Computed values

Calculations on TlPu3Br8 (R-3m) with r2SCAN+rVV10 yield a μ_Pu of 5.30 μB.
Calculations on Rb3UCl7 (rubidium uranium chloride) (Cm, monoclinic) with r2SCAN+U yield a μ_U of 1.88 μB.
With r2SCAN meta-GGA, we obtain for Fe5Ni6Ir (Immm) a μ_Ir of 0.70 μB.
Calculations on La2MgAg4Al3 intermetallic (P-4m2, tetragonal) with r2SCAN meta-GGA yield a μ_La of 0.04 μB.
Calculations on LiMnUS4 (Imma) with r2SCAN meta-GGA yield a μ_Mn of 4.27 μB and a μ_U of 1.36 μB.
Calculations on VFeCoPt intermetallic (Pmmm, orthorhombic) with r2SCAN meta-GGA yield a μ_V of -1.86 μB, a μ_Fe of 2.79 μB, a μ_Co of 1.42 μB and a μ_Pt of 0.05 μB.
Calculations on Br4 F2 Pa1 Tl2 (C2/m, monoclinic) with r2SCAN+rVV10 yield a μ_Pa of 0.76 μB.
Calculations on ScNiRhPd intermetallic (Pmmm, orthorhombic) with r2SCAN meta-GGA yield a μ_Sc of -0.07 μB, a μ_Ni of 0.77 μB, a μ_Rh of 0.36 μB and a μ_Pd of 0.15 μB.
With r2SCAN meta-GGA, we obtain for Heusler Co2TiSn (Fm-3m) a μ_Co of 1.25 μB and a μ_Ti of -0.23 μB. As measured, it has an ordered moment of 1.03 μB (for Co, Moment per Co).
Calculations on Ba3Au intermetallic (Pnma, orthorhombic) with r2SCAN meta-GGA yield a μ_Au of 0.04 μB.
With r2SCAN meta-GGA, we obtain for Fe4CoAl2 intermetallic (R-3m, rhombohedral) a μ_Co of 1.31 μB and a μ_Al of -0.10 μB.
With r2SCAN meta-GGA, we obtain for ZrNi4Ir (F-43m) a μ_Zr of -0.13 μB, a μ_Ni of 0.44 μB and a μ_Ir of 0.33 μB.
Calculations on Pa2NpO6 (protactinium neptunium oxide) (P-3m1, trigonal) with r2SCAN+U yield a μ_Pa of 0.42 μB and a μ_Np of 3.43 μB.
Calculations on Ta2MnCo9 intermetallic (P4/mmm, tetragonal) with r2SCAN meta-GGA yield a μ_Ta of -0.28 μB and a μ_Mn of 3.52 μB.
With r2SCAN meta-GGA, we obtain for F1 N2 Na2 (R-3m, rhombohedral) a μ_N of 0.05 μB.
Calculations on LiPbCeBr6 (lithium lead cerium bromide) (P-31c, trigonal) with r2SCAN+U yield a μ_Ce of 1.01 μB.
With r2SCAN meta-GGA, we obtain for Fe7Co intermetallic (I4/mmm, tetragonal) a μ_Co of 1.93 μB.
Calculations on N2 Na1 Ni1 O6 (R-3, rhombohedral) with r2SCAN+U yield a μ_Ni of 1.60 μB and a μ_N of -0.14 μB.
With r2SCAN meta-GGA, we obtain for C14 Laves phase TiFe2 a μ_Ti of -1.03 μB.
Calculations on LuNi7O12 (lutetium nickel oxide) (Im-3, cubic) with r2SCAN+U yield a μ_O of -0.10 μB.
With r2SCAN meta-GGA, we obtain for La2Sc4Ge3O2 (I4/mmm) a μ_La of 0.13 μB and a μ_Sc of 0.06 μB.
With r2SCAN meta-GGA, we obtain for TaFeCoNi (Pmmm) a μ_Ta of -0.40 μB, a μ_Fe of 2.07 μB, a μ_Co of 0.70 μB and a μ_Ni of -0.05 μB.
Calculations on Ti3NbMn2 intermetallic (P4/mmm, tetragonal) with r2SCAN meta-GGA yield a μ_Mn of 1.38 μB.
Calculations on CdPaF6 (cadmium protactinium fluoride) (Fm-3m, cubic) with r2SCAN meta-GGA yield a μ_Pa of 0.80 μB.